According to PBEsol, ZnTi4SiC2 in P-6m2 has a volume per atom of 13 Å³/atom.
At the MACE-MPA-0 (machine-learned potential) level, Mg6SSeTe4 in P3m1 shows a volume per atom of 31 Å³/atom.
According to PET-OMAD-S (machine-learned potential), MoSc6O12 in R-3 has an isotropic shear modulus μ (Hill approximation) of 77.03 GPa, a Hill-averaged Young's modulus of 200.6 GPa, a c11 of 259.2 GPa, a c12 of 128.5 GPa, a c13 of 109.6 GPa and a c33 of 309.5 GPa.
At the PET-OMat-S (machine-learned potential) level, Mn2Ti2CSi2 in I4/mmm shows a c44 of 58.36 GPa, a Poisson's ratio (Voigt–Reuss–Hill average) of 0.277, an aggregate compressional wave velocity VP of 7.410 km s⁻¹, a vt (polycrystal) of 4.117 km s⁻¹ and a Debye temperature from elastic constants of 585.1 K.
At the rSCAN level, Mg2Cd3S5 in I-4m2 shows a formation enthalpy of -1.1 eV per atom.
According to HSE06+D3, MoH3F3 in R3m (at 8 GPa) has a volume change of -6.952 %.
According to PET-OMAD-S (machine-learned potential), Al5GaInN7 in R3m has a formation enthalpy of -1.1 eV per atom.
According to WC, HgCu2Sr2O2Se2 in I4/mmm has a N(E) within ~0.2 eV of EF of 0.055 states/eV per atom.
According to PBEsol, BiLaZn2O6 in R-3 (+5.4% shear strain between [11-20] and [1-100]) (remark: doubtful) has a hole effective mass mh* harmonically averaged over directions of 1.470 m0.
According to HSE12, CaLa2IrO6 in R-3 has a net spin moment of 0.1 μB/atom.
According to r²SCAN, InMnAgTe3 in Cm (spins parallel) has a net spin moment of 0.8 μB/atom.
At the vdW-DF-C09 level, Co3Sn4 in C2/m (no spin) shows a N(E) within ~0.4 eV of EF of 1.016 states/eV per atom.
Measurements on unstrained Cu2ZnSnSe4 (I-42m) find a volume of 22.93 Å³/atom (diffraction). At the PET-OMat-S+D3(BJ) (machine-learned potential) level, kesterite copper zinc tin selenide in I-4 (+1.5% biaxial strain in the (110) plane) shows a volume per atom of 23 Å³/atom.
At the r²SCAN level, Ta2WGe2 in P4/mbm (+3% biaxial strain in the (001) plane) shows a N(E) within ~0.2 eV of EF of 0.546 states/eV per atom, a strain energy per atom of 28.69 meV/atom and an average of the two in-plane principal stresses (tension taken as positive) of 8.875 GPa.
According to MACE-MPA-0 (machine-learned potential), Zn2Mg2SeTe3 in P-4m2 has a c44 of 22.00 GPa, a Poisson's ratio (Voigt–Reuss–Hill average) of 0.326, an aggregate compressional wave velocity VP of 3.841 km s⁻¹, a vt (polycrystal) of 1.954 km s⁻¹ and a Debye temperature from elastic constants of 208.7 K.
According to SG4, PtCa8 in Fm-3m has a volume per atom of 38 Å³/atom.
According to r²SCAN, Ge7STe6 in R-3m has a theoretical density of 6.077 g/cc, an average nearest-neighbor distance of 2.931 Å, a unit-cell parameter a of 4.168 Å, a unit cell dimension c of 71.17 Å and a ⟨d⟩ from the Ge site to its 6 NNs of 2.945 Å.
At the SCAN level, ZrNbSi2Bi2 in P4mm (+2.4% uniaxial strain along [001]) shows a N(E) within ~0.2 eV of EF of 0.302 states/eV per atom.
At the PBEsol level, Rb3KCd2Pb2 in Pm shows a volume per atom of 40 Å³/atom.
When PbSO3 (P21/m) is measured, a = 4.542, b = 5.333, c = 6.413 Å (single crystal, X-ray diffraction, on the paper's own axes) and the density is 6.37 g/cm³ (scotlandite). According to r²SCAN, lead sulphite (PbSO3) in P2_1/m has a unit-cell parameter a of 4.506 Å, a cell parameter along the b axis of 5.341 Å, a unit cell dimension c of 6.352 Å, a theoretical density of 6.490 g/cc, an average nearest-neighbor distance of 1.742 Å and a lattice angle β of the conventional cell of 106.0 °.
Experimentally, Nb2O5 (α) has an electron mass of 4 m_e (oxygen-deficient, n-type, Seebeck effect). According to r²SCAN, diniobium pentoxide (Nb2O5) in Pmma (+2% biaxial strain in the (001) plane, other dimensions held) has a CBM effective mass of 0.58 m0.
In the lab, unstrained HgCu2GeS4 (I-42m) shows a volume of 19.84 Å³/atom (diffraction). According to MACE-MPA-0 (machine-learned potential), wurtzite-stannite HgCu2GeS4 in Pmn2_1 (+0.75% biaxial strain in the (010) plane) has a volume per atom of 21 Å³/atom.
In the lab, unstrained HfTe2 (P-3m1) shows a = 3.951, c = 6.658 Å. According to r2SCAN+D3(BJ), CdI2-type hafnium(IV) telluride (-1.2% biaxial strain in the (0001) plane) has a unit-cell parameter a of 3.918 Å, a unit cell dimension c of 6.803 Å, a theoretical density of 7.964 g/cc, an average nearest-neighbor distance of 2.868 Å, a min. Hf–1NN distance of 2.868 Å and a longest center-to-vertex distance in the Hf coordination polyhedron of 2.868 Å.
According to r²SCAN, AgRh3Ir2 in P3m1 has a formation enthalpy of 0.1 eV per atom.